When AlBPSb (P3m1, #156) (at 6 GPa) is calculated with PET-MAD-S 1.6 (machine-learned potential), the lattice thermal conductivity (κxx + κyy + κzz)/3 at room temperature is 90.50 W m⁻¹ K⁻¹, the κ_lat ⊥ c at room temperature is 104.8 W m⁻¹ K⁻¹, the lattice thermal conductivity κL along c at room temperature is 61.87 W m⁻¹ K⁻¹ and the isotropic average of the lattice thermal conductivity tensor at room temperature in the absence of isotopic disorder is 94.33 W m⁻¹ K⁻¹.
We ran HSE on antifluorite Li2Te (Fm-3m) (+1.2% uniaxial strain along [111]) and found that its calculated bandgap is 3.74 eV.
When SrPd2Si2 (I4/mmm, #139) is calculated with PET-OMAD-S (machine-learned potential), the B0 is 95 GPa.
In the lab, unstrained YNi2B2C (I4/mmm) shows a resistivity of 36 μΩ cm (single crystal, 300 K) and a resistivity of 50 μΩ cm (polycrystal, 300 K, four-probe). We ran GGA-PBEsol on YNi2B2C (I4/mmm) (-2% biaxial strain in the (001) plane) and found that its basal-plane resistivity due to electron-phonon scattering at room temperature is 31.66 μΩ-cm, its phonon-limited resistivity along the c axis at room temperature is 32.56 μΩ-cm, its electron-phonon coupling parameter is 0.787 and its electron mean free path λ (300 K) is 3.949 nm.